Computed values

hcp Ni (space group P63/mmc) | PBEsol | cell volume per atom 10 Å³/atom [measured: Ni (Fm-3m): volume = 10.94 Å³/atom (diffraction)]
ordered Hf0.5Zr0.5S2 (space group P2/m), +2% (100) biaxial strain | PBE | theoretical E_g (direct) 0.932 eV
TaScCl8 (space group P2), +2% (001) biaxial strain | HSE06 | theoretical E_g (direct) 3.226 eV
FeRuLa2Si2 (space group P-4m2) | PET-OMat-S (machine-learned potential) | elastic stiffness coefficient c44 18.96 GPa